r²SCAN predicts that Zn₂BaO₃ (space group Immm, no. 71) has a K0 of 128 GPa.

Experiment gives Ag3Sn (Pmmn) a band gap of 0 eV (a metal, no gap). r²SCAN gives ε-Ag3Sn (space group Pmmn) a calculated Eg of 0.00 eV.

HSE06 predicts that FeSi-type RuSi (space group P213) has a cell volume per atom of 12.8 Å3/atom.

r²SCAN+rVV10 predicts that SbHPOBr₃F₆ (space group Pnma, no. 62) has a D_calc of 3.57 g/cc, a formation energy ΔEcp relative to the most competing phases of 130 meV atom⁻¹ and a cohesive energy of the solid of 3.41 eV per atom.

r²SCAN predicts that Mg2SeS (space group R-3m) has a D_calc of 3.48 g/cc, a formation energy ΔEcp relative to the most competing phases of 19 meV atom⁻¹ and a cohesive energy of the solid of 3.78 eV per atom.

r²SCAN gives OsGe(2 0 1) (space group P2₁3, no. 198) a surface energy σ of 1.80 J m-2.

HSE06 predicts that MgCu₂SiSeS₃ (space group Pmn2₁, no. 31) has a calculated Eg of 2.75 eV.

PBEsol+DMFT at 600 K with a fixed double counting gives Mn₂SmGe₂ (space group I4/mmm, no. 139) (double counting: fixed, kelvin: 600) (remark: 4f levels left out) a DMFT magnetic-ion character of the band-edge states (lesser of the two edge values, 0 if there is no gap or a broad band defines it) of 0.00 %.

r²SCAN gives L10 PtCr(2 0 1) (space group P4/mmm, no. 123) a surface energy σ of 2.31 J m-2.

r²SCAN gives Sn₂HgMgP₄ (space group I4̄, no. 82) a K0 of 64 GPa.

r²SCAN predicts that Nb₂ZrC₂ (space group Immm, no. 71) has a cell volume per atom of 14.2 Å3/atom.

r²SCAN+rVV10 gives PdNa₂Se₂(0 0 1) (space group Cmc2₁, no. 36) a surface energy σ of 0.34 J m-2.

As measured, Al2Se3 (phase not stated) has a cohesive energy of 3.93 eV per atom (heats of formation). As measured, Al2Se3 (α) has a density of 3.91 g/cm³. r²SCAN predicts that aluminum selenide (Al₂Se₃) (space group R3̄c, no. 167) has a D_calc of 4.70 g/cc, a formation energy ΔEcp relative to the most competing phases of 87 meV atom⁻¹ and a cohesive energy of the solid of 3.87 eV per atom.

r²SCAN predicts that Al₄W(0 4 1) (space group Cm, no. 8) has a surface energy σ of 1.60 J m-2.

r²SCAN predicts that AlFe₈Ta₂Ti (space group P3m1, no. 156) has a G of 102 GPa and a Young's modulus of 254 GPa.

r²SCAN+U gives Mn₇F₁₆ (space group R3̄, no. 148) a D_calc of 3.64 g/cc and a formation energy ΔEcp relative to the most competing phases of 30 meV atom⁻¹.

r²SCAN+rVV10 predicts that Fe₂MnB₄ (space group Immm, no. 71) has a magnetization M of 0.00 μB/atom.

r²SCAN predicts that Cu3NiCr8S16 (space group R3m) has a D_calc of 4.12 g/cc, a formation energy ΔEcp relative to the most competing phases of 2 meV atom⁻¹, a cohesive energy of the solid of 4.16 eV per atom and a DOS(EF) of 0.36 per eV per atom.

r²SCAN gives ThMgSi2 (space group I41/amd) a cell volume per atom of 20.6 Å3/atom.

G0W0@r²SCAN (with r²SCAN's spin-orbit coupling added) gives InRbTe₂ (space group I4/mcm, no. 140) a lowest direct bandgap relative to the fundamental bandgap (one-shot GW with spin-orbit interaction) of 0.53 eV.

LDA gives the (111) surface of Mo3Ir (space group Pm-3n) a work function φ of 4.59 eV.

r²SCAN predicts that ZnAgLaAs₂ (space group P2/m, no. 10) has a formation energy per atom of -0.84 eV per atom.

diffusion Monte Carlo on cohesion (with LDA's fixed nodes) gives AlYTeO₆ (space group P3̄1c, no. 163) a cohesive energy E_coh from diffusion quantum Monte Carlo of 5.48 eV per atom.

the RPA on the bulk modulus (on r²SCAN's orbitals) gives ordered BeTe₀.₇₅Se₀.₂₅ (space group P4̄m2, no. 115) a RPA bulk modulus of 66.8 GPa.

r²SCAN predicts that Ir₂Mn (space group Cmcm, no. 63) has a D_calc of 17.61 g/cc, a formation energy ΔEcp relative to the most competing phases of 94 meV atom⁻¹, a cohesive energy of the solid of 6.06 eV per atom and a DOS(EF) of 0.94 per eV per atom.

r²SCAN+U+rVV10 predicts that Magnéli phase tetravanadium heptoxide has a max. atomic moment of 1.42 Bohr magnetons, a net magnetization of 0.63 T and an energy by which FM order is favored over the best competing order of 8 meV per magnetic atom.

r²SCAN gives orthorhombic yttrium orthoferrite (space group Pnma, no. 62) a magnetization M of 0.00 μB/atom.

Measurements on WNaO3 (Pm-3m) find a volume of 11.50 Å³/atom (diffraction). the RPA on the volume (on PBEsol's orbitals) predicts that cubic sodium tungsten bronze (WNaO₃) has a V0 (RPA) of 11.69 Å3/atom.

r²SCAN+rVV10 gives Sr₃B₂S₆ (space group C2/c, no. 15) a D_calc of 3.13 g/cc, a formation energy ΔEcp relative to the most competing phases of -10 meV atom⁻¹ and a cohesive energy of the solid of 4.98 eV per atom.

As measured, Ag2SrSiS4 (tetragonal Ag2BaGeS4 type, I-42m) has a band gap of 2.08 eV (powder, diffuse reflectance). HSE06 predicts that Ag₂SrSiS₄ (space group I222, no. 23) has a calculated Eg of 1.69 eV.

r²SCAN gives Sr7Hf(BO3)6 (space group R-3) a calculated Eg of 5.00 eV.

r²SCAN predicts that ZnNi₅Fe₄ (space group Pmmm, no. 47) has a G of 83 GPa and a Young's modulus of 216 GPa.